Formula; Symmetry; System; Functional; Calculated direct band gap [eV]; experiment
ordered Al2P0.5Sb0.5Bi(11-20) surface; P3m1, #156; t_film = 8.7 Å; r2SCAN; 1.271; -
NaCl-type SrO(110) surface; -; t_film = 5.4 Å; HSE06; 2.060; SrO (Fm-3m): smallest direct gap = 5.79 eV (at X, at an unstated temperature, by optical measurements, on a single crystal)
PbSeO3; P21/m; -; PBE+rVV10L; 2.755; band gap = 3.17 eV
hexagonal-diamond Ge(11-20) surface; -; 6.0 Å thick hydrogen-passivated film; PBEsol; 2.238; -
Ga2AlIn3N6(10-10) surface; P31m, #157; t_film = 15.2 Å; PBE; 0.686; -
InAs; -; (10-10) film, t ≈ 8 Å, outermost As atoms replaced with Sb; HSE06@PBE; 0.737; -
NbGaO4; Cmmm, #65; -; HSE06@PBE; 3.523; -
α-cristobalite SiO2(001) surface; -; t_film = 5.3 Å; TPSS; 3.694; bulk SiO2 (P42/mnm): optical gap = 8.75 eV (single crystal, 290 K, optical absorption threshold)
MgGeN2; P3m1; (11-20) surface, 6.5 Å film; GLLB-SC; 2.495; MgGeN2 (Pna21): band gap = 4.28 eV (film, optical transmittance)
RbAsF6(11-20) surface; R-3, #148; t_film = 3.8 Å; LDA; 5.579; -
delafossite AlAgO2; R-3m, #166; -; HSE06@PBE; 4.242; -
CuPt-ordered Ga0.5Al0.5As; -; -; GLLB-SC; 1.250; -